Calculated properties

Crystal	Symmetry	Case	Method	Remark	Result	observed
FePd4Si2	R-3m, No. 166	in the unit cell of FeRh4Si2	DFT (PBEsol)	-	total magnetic moment per atom 0.37 μB per atom	-
C6H8N2O2	P21/c, No. 14	pressure: 0.5 GPa	HSE06+D3	-	atomic volume 8.3 A^3/atom	C6H8N2O2 (P21/c) at ambient pressure: volume 9.31 Å³/atom (293 K, diffraction)
SbAlCl6	C2/m	-	PET-OMat-S+D3(BJ) (machine-learned potential)	without LO-TO splitting	top zone-centre optical mode 557 cm⁻¹	-
Fe3CoMn2	C2/m, No. 12	(001) in-plane biaxial strain of +0.8%	HSEsol	-	theoretical E_gap 0.00 eV	-